Simulation summary

## zinc blende ZnO, (110) slab, t_film = 9.7 Å
LDA results
ionization potential (IP): 6.3 eV
experiment: ZnO (P63mc): ionisation energy 7.82 eV (photoemission threshold)

## BaSnPCl in R3m, two-dimensional structure, 2-layer-thick film
optB88-vdW results
remark: doubtful
ionization potential (IP): 3.8 eV

## NaCoF4 in Cmmm, (010) slab, t_film = 10.7 Å
PBEsol+U results
ionization potential (IP): 8.4 eV

## ordered In0.75Ga0.25Se0.75S0.25, two-dimensional structure
r2SCAN+rVV10 results
remark: doubtful
ionization potential (IP): 6.2 eV

## BaMg2N2, (110) slab, thickness: approx. 11 Å, indexing: ordered cell, substitution: Sr for outermost Ba
HSE06 results
ionization potential (IP): 3.5 eV

## orthorhombic GeSe, two-dimensional structure, 2-layer-thick film
HSE06@PBE results
ionization potential (IP): 4.8 eV
experiment: GeSe (orthorhombic layered, Pnma): ionisation energy 5.48 eV (XPS)

## CdZnS2 in P63mc, (10-10) surface, 10.4 Å film
PW91 results
ionization potential (IP): 5.8 eV

## GeSiN2O in Cc, (010) slab, t_film = 11.2 Å
LDA results
ionization potential (IP): 6.9 eV

## Y2CoAgSb2 in R3m, (11-20) surface, 9.1 Å film
WC results
ionization potential (IP): 3.4 eV

## NaAgO in F-43m, (110) slab, t_film = 5.9 Å
RPBE results
ionization potential (IP): 3.5 eV

## rock salt NaCl, (001) slab, t_film = 5.6 Å
vdW-DF-cx results
ionization potential (IP): 6.6 eV
experiment: NaCl (Fm-3m): ionisation energy 9 eV

## 2H-SiC, (10-10) slab, d_slab = 5.3 Å, hydrogen termination
LDA results
ionization potential (IP): 5.2 eV

## anti-PbCl2-type Cs2Se, (001) slab, t_film = 5.3 Å
r2SCAN results
ionization potential (IP): 2.3 eV

## La4N2S3 in Pnnm, (100) slab, t_film = 13.6 Å
HSE03 results
remark: doubtful: the cells may differ in a second way, such as a distortion that only some of them made, so their differences needn't come from the stated change
ionization potential (IP): 3.3 eV

## InGaSb2 in P3m1, (11-20) surface, 9.1 Å film
HSE06 results
ionization potential (IP): 5.1 eV

## Hf2TiS6 in C2/m, two-dimensional structure, 1-layer
rSCAN results
ionization potential (IP): 6.6 eV

## BiSbTe3 in P21/m, sheet, 1 layer
PBE+D3(BJ) results
ionization potential (IP): 5.1 eV

## YZnAsO in P4/nmm, (100) surface, 4.0 Å film
LDA results
ionization potential (IP): 4.5 eV

## SnGe3 in P-3m1, (10-10) surface, 10.8 Å film, hydrogen-capped
r2SCAN results
ionization potential (IP): 4.4 eV

## Sn3TeSSe4, two-dimensional structure
r2SCAN results
remark: doubtful
ionization potential (IP): 5.6 eV

## gudmundite (FeSbS), (010) slab, t_film = 11.7 Å
PBE results
remark: doubtful
ionization potential (IP): 4.8 eV

## wurtzite CdO, (10-10) slab, t_film = 6.2 Å
PBE results
ionization potential (IP): 5.8 eV

## rock salt SnSe, (001) slab, t_film = 6.0 Å
PBEsol results
ionization potential (IP): 4.2 eV
experiment: SnSe (orthorhombic (GeS-type, Pnma)): ionisation energy 4.92 eV ((100) face, XPS secondary cut-off)

## ordered GaP0.5Sb0.5 in R3m, (11-20) slab, t_film = 4.0 Å
LDA results
ionization potential (IP): 5.4 eV

## ordered In0.4Al0.6P0.6As0.4 in R3m, (11-20) slab, t_film = 4.0 Å
PBEsol results
ionization potential (IP): 5.6 eV

## ZrS2 in P21/c, (001) slab, t_film = 12.4 Å
r2SCAN results
ionization potential (IP): 5.6 eV
experiment: ZrS2 (P-3m1): ionisation energy 6.9 eV (single crystal, (001) face, photoemission threshold)

## KGaF4 in I-4m2, (100) slab, t_film = 14.9 Å
HSE06 results
ionization potential (IP): 10.2 eV

## BaClBr in P4/nmm, (100) slab, t_film = 7.4 Å
rev-vdW-DF2 results
ionization potential (IP): 7.2 eV

## beta-PbO in Pbcm, two-dimensional structure, 2-layer-thick film
LDA results
ionization potential (IP): 5.0 eV

## Bi2Sb2SeTe5, sheet
PW91 results
remark: doubtful
ionization potential (IP): 5.1 eV

## PbSnSe2 in P4/nmm, (100) slab, t_film = 6.5 Å
PBEsol results
ionization potential (IP): 4.4 eV

## SnF2 in Fm-3m, (111) slab, t_film = 13.4 Å
PBEsol results
ionization potential (IP): 5.5 eV